[GGA-PBEsol] CrCu2 (space group Pnma) (remark: not the ground state; doubtful; without LO-TO splitting): highest optical phonon frequency at Γ = 299 cm^-1
[MACE-MPA-0 (machine-learned potential)] CaIrFeP2 (space group I-4m2) (remark: without LO-TO splitting): highest optical phonon frequency at Γ = 333 cm^-1
[PET-OMat-S (machine-learned potential)] Be2Hg3Se2Te3 (space group R3m) (remark: without LO-TO splitting): highest optical phonon frequency at Γ = 466 cm^-1
[Stillinger-Weber (force field)] CdHg2S2Se (space group R3m) (remark: without LO-TO splitting): highest optical phonon frequency at Γ = 347 cm^-1
[SevenNet-l3i5 (machine-learned potential)] Zn4NiAgGa2 (space group P4/mmm) (remark: without LO-TO splitting): highest optical phonon frequency at Γ = 222 cm^-1
[PET-OMat-S (machine-learned potential)] AuIn2SnBi (space group P3m1) (remark: without LO-TO splitting): highest optical phonon frequency at Γ = 121 cm^-1
[SevenNet-0+D3(BJ) (machine-learned potential)] C12H12S4 (space group P21/c), at 6 GPa (remark: without LO-TO splitting): highest optical phonon frequency at Γ = 3032 cm^-1
[MACE-MPA-0+D3(BJ) (machine-learned potential)] Ge2S3Se (space group Cm) (remark: without LO-TO splitting): highest optical phonon frequency at Γ = 424 cm^-1
[PET-OMat-S (machine-learned potential)] ZrTi3Pd4In2Sb2 (space group C2) (remark: without LO-TO splitting): highest optical phonon frequency at Γ = 231 cm^-1
[PET-OMat-S (machine-learned potential)] CaNi4In2Sn (space group R-3m) (remark: without LO-TO splitting): highest optical phonon frequency at Γ = 240 cm^-1
[PBEsol+D3] CuSbN2 (space group I-42d) (remark: without LO-TO splitting): highest optical phonon frequency at Γ = 568 cm^-1
[MACE-MPA-0 (machine-learned potential)] BePb4S5 (space group R-3m) (remark: without LO-TO splitting): highest optical phonon frequency at Γ = 280 cm^-1
[PET-MAD-S 1.6+D3(BJ) (machine-learned potential)] C8H6I2N2 (space group Pca21) (remark: without LO-TO splitting): highest optical phonon frequency at Γ = 3485 cm^-1
[MACE-MPA-0+D3(BJ) (machine-learned potential)] Mg2GeO4 (magnesium orthogermanate) (space group C2/m) (remark: without LO-TO splitting): highest optical phonon frequency at Γ = 706 cm^-1 [experiment: Mg2GeO4 (Fd-3m): highest zone-centre phonon 777 cm⁻¹ (powder, Raman)]
[PET-OMat-S (machine-learned potential)] NdPd2Sn2 (space group I4/mmm) (remark: without LO-TO splitting): highest optical phonon frequency at Γ = 184 cm^-1
[PET-OMAD-S (machine-learned potential)] AgScSeS (space group R3m) (remark: without LO-TO splitting): highest optical phonon frequency at Γ = 276 cm^-1
[r2SCAN meta-GGA] ScAsSb (space group P4/nmm) (remark: without LO-TO splitting): highest optical phonon frequency at Γ = 204 cm^-1
[PET-OMat-S (machine-learned potential)] Ti2Tl3 (space group Fdd2) (remark: without LO-TO splitting): highest optical phonon frequency at Γ = 193 cm^-1
[r2SCAN meta-GGA] Sc2N3 (space group P-3m1) (remark: without LO-TO splitting): highest optical phonon frequency at Γ = 492 cm^-1
[PET-OMat-S (machine-learned potential)] Au3NiSn3 (space group R-3) (remark: without LO-TO splitting): highest optical phonon frequency at Γ = 162 cm^-1
[rVV10] C48H20Cl4 (space group P-1), at 2 GPa (remark: without LO-TO splitting): highest optical phonon frequency at Γ = 3222 cm^-1
[MACE-MPA-0 (machine-learned potential)] KLuTe2 (space group R-3m) (remark: without LO-TO splitting): highest optical phonon frequency at Γ = 137 cm^-1
[MACE-MPA-0 (machine-learned potential)] HgMg2S2Se (space group P3m1) (remark: without LO-TO splitting): highest optical phonon frequency at Γ = 324 cm^-1
[MACE-MPA-0 (machine-learned potential)] NbMoC2 (space group P-6m2) (remark: without LO-TO splitting): highest optical phonon frequency at Γ = 555 cm^-1
[SevenNet-l3i5 (machine-learned potential)] Ca2Ag3Ga (space group R-3m) (remark: without LO-TO splitting): highest optical phonon frequency at Γ = 183 cm^-1
[HISS] Fe2NiSn (space group P4/mmm), on the lattice of Ir2NiSn (remark: without LO-TO splitting): highest optical phonon frequency at Γ = 270 cm^-1
[MACE-MPA-0 (machine-learned potential)] Cd2GeSe4 (space group I-42m) (remark: without LO-TO splitting): highest optical phonon frequency at Γ = 242 cm^-1
[PET-OMat-S (machine-learned potential)] WHfSiGe3 (space group C2) (remark: without LO-TO splitting): highest optical phonon frequency at Γ = 295 cm^-1
[MACE-MPA-0 (machine-learned potential)] TiMoCo (space group P3m1) (remark: without LO-TO splitting): highest optical phonon frequency at Γ = 236 cm^-1
[PET-OMat-S (machine-learned potential)] Rh4NiFe5 (space group P3m1) (remark: without LO-TO splitting): highest optical phonon frequency at Γ = 282 cm^-1
[rev-vdW-DF2] Zn2Sc2S2Se3 (space group P-3m1) (remark: without LO-TO splitting): highest optical phonon frequency at Γ = 439 cm^-1
[SevenNet-0 (machine-learned potential)] Ni2PdIn4 (space group R-3m) (remark: without LO-TO splitting): highest optical phonon frequency at Γ = 193 cm^-1